Calculated properties

| crystal | space group | case | method | remark | result | measured |
|---|---|---|---|---|---|---|
| SrP2 (001) surface | P21/c, no. 14 | 8.9 Å thick film | LDA | doubtful: it includes the strain energy of another functional's geometry | surface energy 0.81 J/m2 | - |
| CrMnCoSi | F-43m, no. 216 | - | r²SCAN | - | net moment 2.00 μB/atom | - |
| Sr8Ag (001) surface | I4/mmm, no. 139 | 8.8 Å thick film | HISS | doubtful: it includes the strain energy of another functional's geometry | surface energy 0.30 J/m2 | - |
| IrZn8 | I4/mmm | (100) surface, 8.1 Å film | GGA-PBEsol | - | work function 3.99 eV | - |
| Cd7Se3Te4 | R3m, no. 160 | Bi_Te center (site 2 of 4), sublattice concentration 1/12 | MS-PBEl | doubtful: the moment doesn't fit the electron count, so bands are partly filled on this k-mesh | net spin moment of the cell 0.556 μB; largest spin moment on one atom 0.120 μB | - |
| Cu2In | Fd-3m, no. 227 | V_Cu[0] center, 24-atom cell, In-rich growth conditions | r²SCAN | doubtful | defect formation energy 1.08 eV | - |
| VAlF5 | Immm | (001) surface, 3.8 Å film | r²SCAN | - | largest spin moment on one atom 2.500 μB | - |
| Fe6Pt5Ni (001) surface | Immm, no. 71 | 11.2 Å thick film | GGA-PBEsol | - | surface energy 2.47 J/m2 | - |
| CaNb2O6 | C2/m, no. 12 | - | GGA-PBEsol | doubtful: the cells may differ in a second way, such as a distortion that only some of them made, so their differences needn't come from the stated change | volume 13.6 Å³/atom | CaNb2O6 (Pbcn): volume = 12.41 Å³/atom (diffraction) |
| Ti6FeCo3Zn2 | I4mm | - | GGA-PBEsol | - | energy of formation -0.34 eV/atom | - |
| LaYGa2O6 | R32, no. 155 | - | SCAN+rVV10 | - | energy of formation -3.06 eV/atom | - |
| LaAg5 | F-43m, no. 216 | N_i[0] center, 24-atom cell, La-rich growth conditions | HSE | doubtful: it includes the strain energy of another functional's geometry | defect formation energy 1.56 eV | - |
| Mg2YAu2 (100) surface | I4/mmm, no. 139 | 8.1 Å thick film | r2SCAN+SOC | - | work function 3.66 eV | - |
| Ti2Ir2Co2ZnGa | P-4m2, no. 115 | Mg_Ti center (site 2 of 2), sublattice concentration 1/8 | N12 | - | density of states within about 0.4 eV of the Fermi level 0.496 states/eV per atom; spin polarisation near the Fermi level 18.46 %; net spin moment of the cell 1.817 μB; largest spin moment on one atom 0.275 μB | - |
| Mg3N2 | P63/mmc | (10-10) surface, 9.0 Å film | vdW-DF-cx | - | electron affinity 3.14 eV | - |
| Al6As5Sb | R3, no. 146 | - | TPSSh | - | computed widest gap near the Fermi level 2.153 eV; computed gap between filled and empty levels 2.153 eV | - |
| Nb4AgAu11 | Fmm2, no. 42 | short dopant–dopant distance | PET-OMAD-S (machine-learned potential) | - | interaction energy of the pair (negative for attraction) 0.023 eV | - |
| CaIrGaSn | Cmc21 | (110) surface, 11.8 Å film | SCAN+rVV10 | doubtful: it includes the strain energy of another functional's geometry | surface energy 1.43 J/m2 | - |
| RhPdZnGa | P4mm, no. 99 | - | r2SCAN+rVV10 | - | volume 13.6 Å³/atom | - |
| HfIrSn | - | (110) film, about 9 Å thick, with Ru for the outermost Ir | GGA-PBEsol | - | mean distance to the nearest neighbour 2.634 Å; height between the outermost atoms 6.709 Å; distance from a replaced site to the nearest atom of the rest of the film 2.586 Å | - |
| Rb2PbSnF6 | R3, no. 146 | - | DD-PBE0 | - | computed widest gap near the Fermi level 6.388 eV; computed gap between filled and empty levels 6.388 eV | - |
| Cu7BiO12 | Im-3, no. 204 | - | r²SCAN | - | lattice constant a 7.267 Å | - |
| Sc3AuIn2 | P4/mmm, no. 123 | Ga_In center, sublattice concentration 1/8 | r2SCAN+SOC | - | density of states within about 0.4 eV of the Fermi level 0.728 states/eV per atom | - |
| BaSr2CrF8 (110) surface | P-1, no. 2 | 7.1 Å thick film | r²SCAN | - | electron affinity 2.03 eV | - |